DFT results

When CaCuLaZn (#156) is calculated with DFT (PBEsol), the volume is 25.3 Å³/atom.
When CuMgNaSe₂ (#13) is calculated with DFT (r2SCAN) (remark: without LO-TO splitting), the highest zone-center phonon is 335 cm-1.
We ran DFT (LDA) on AlSSbSi (#156) and found that its calculated smallest direct gap is 0.698 eV.
We ran DFT (PBEsol) on Ga2Al2N3As (P3m1) (+1% biaxial strain in the (0001) plane) and found that its lowest optical phonon at the zone centre (negative if imaginary) is 51.61 cm⁻¹.
When α-MoTe₂ (-1% uniaxial strain along [0001]) is calculated with r²SCAN+rVV10, the lattice constant a is 3.549 Å, the lattice constant c is 14.06 Å, the density is 7.602 g/cm³, the mean distance to the nearest neighbour is 2.723 Å, the shortest distance from Te to its first shell of neighbours is 2.723 Å and the longest distance from Te to its first shell of neighbours is 2.723 Å. In the lab, unstrained MoTe2 (2H, P63/mmc) shows a = 3.519, c = 13.964 Å (slightly Te-deficient, MoTe2-x with x 0.01 to 0.1). In the lab, unstrained MoTe2 (P63/mmc) shows a density of 7.7 g/cm³.
When AuCoP₂Sr₂ (#187) is calculated with PET-OMat-S (machine-learned potential) (remark: without LO-TO splitting), the highest zone-center phonon is 303 cm-1.
We ran hybrid DFT (HSE06) on Al2In2PAsSb2 (Fmm2) (+2% uniaxial strain along [100]) and found that its volume is 28.2 Å³/atom.
When Br₂Cs₂I₂Pt (#25) is calculated with DFT (PBEsol), the bulk modulus is 9 GPa.
We ran rVV10 on gray As (#166) (-2% uniaxial strain along [11-20]) and found that its volume is 24.0 Å³/atom. As measured, unstrained As (R-3m) has a volume of 21.53 Å³/atom (diffraction).
When F₈KRb₃ (#71) is calculated with DFT (r2SCAN), the density is 3.415 g/cm³, the mean distance to the nearest neighbour is 2.217 Å, the lattice constant a is 5.432 Å, the lattice constant b is 7.394 Å, the lattice constant c is 10.83 Å and the mean distance from Rb to its 10 nearest neighbours is 2.867 Å.
When Al₂AsSb (#115) is calculated with SCAN+rVV10, the hole mass (harmonic mean over directions) is 0.213 m_e.
We ran mBEEF on AgNiPdSn (#119) and found that its density of states within about 0.2 eV of the Fermi level is 0.458 states/eV per atom and its mean Fermi velocity is 7.800 10⁵ m/s.
We ran HISS on Mo₂N (#166) (at 4 GPa) and found that its density of states within about 0.2 eV of the Fermi level is 0.386 states/eV per atom and its mean Fermi velocity is 4.958 10⁵ m/s.
We ran r²SCAN+rVV10+SOC on S₂SeSn₂Te (#156) and found that its density of states within about 0.2 eV of the Fermi level is 0.197 states/eV per atom.
We ran r²SCANh on YKSe2 (P-3m1) and found that its calculated band gap is 2.97 eV.
We ran PET-OMat-S (machine-learned potential) on AlGa₃InSb₅ (#160) and found that its lowest optical phonon at the zone centre (negative if imaginary) is 28.73 cm⁻¹.
We ran DFT (r2SCAN) on HfZn2 (P6/mmm) and found that its density is 10.38 g/cm³, its mean distance to the nearest neighbour is 2.616 Å, its lattice constant a is 4.268 Å, its lattice constant c is 3.137 Å and its mean distance from the Zn site to its 3 nearest neighbours is 2.464 Å.
When Nb₅Sn₂W (#115) is calculated with hybrid DFT (HSE06) (remark: doubtful: it includes the strain energy of another functional's geometry), the formation energy is -0.20 eV/atom.
We ran rVV10 on KGaSSe (R3m) (on the lattice of TlGaSSe) and found that its lowest optical phonon at the zone centre (negative if imaginary) is -90.06 cm⁻¹.
When Pb₂S₄SnZn (#25) is calculated with BEEF-vdW, the volume is 25.7 Å³/atom.
We ran hybrid DFT (HSE06) on Cl₆GeRbSc (#149) (remark: without LO-TO splitting) and found that its highest zone-center phonon is 305 cm-1.
When LuPtGe3 (I4mm) is calculated with PET-OMat-S (machine-learned potential) (remark: without LO-TO splitting), the highest zone-center phonon is 266 cm-1.
We ran DFT (PBEsol) on BrCa₂Sb (#166) and found that its lowest optical phonon at the zone centre (negative if imaginary) is 52.81 cm⁻¹.
We ran SevenNet-0 (machine-learned potential) on Mo₄Nb₂W₃ (#164) and found that its lowest optical phonon at the zone centre (negative if imaginary) is 69.28 cm⁻¹.
When Bi₂PSbY₄ (#10) is calculated with HISS, the density of states within about 0.4 eV of the Fermi level is 0.093 states/eV per atom and the highest zone-centre vibration of the computed cell is 227.5 cm⁻¹.
When AlAuLaSi₂ (#107) is calculated with hybrid DFT (HSE06), the volume is 19.8 Å³/atom.
We ran DSH on Br₃Cd₂Cl₃ (#5) (at 0.5 GPa) and found that its calculated smallest direct gap is 5.228 eV.
We ran hybrid DFT (HSE06) on CHf₂N₄ (#164) and found that its lattice constant a is 3.521 Å, its lattice constant c is 8.023 Å, its density is 8.194 g/cm³ and its mean distance to the nearest neighbour is 1.715 Å.
We ran MACE-MPA-0 (machine-learned potential) on In4Pd4BiSb3 (P-43m) and found that its longitudinal speed of sound in a polycrystal is 3.242 km/s, its transverse speed of sound in a polycrystal is 1.427 km/s and its elastic Debye temperature is 166.8 K.
We ran DFT (r2SCAN) on MoRh₂Zn (#123) and found that its lowest optical phonon at the zone centre (negative if imaginary) is 137.2 cm⁻¹.
We ran rev-vdW-DF2 on zinc-blende HgTe (+2% uniaxial strain along [111]) (remark: without LO-TO splitting) and found that its highest zone-center phonon is 103 cm-1. As measured, HgTe (zinc blende, F-43m) has a highest zone-centre phonon of 116 cm⁻¹ (film, 1.5 K, resonant Raman scattering).
When MoNiSn (#194) is calculated with DFT (LDA), the density of states within about 0.2 eV of the Fermi level is 1.251 states/eV per atom.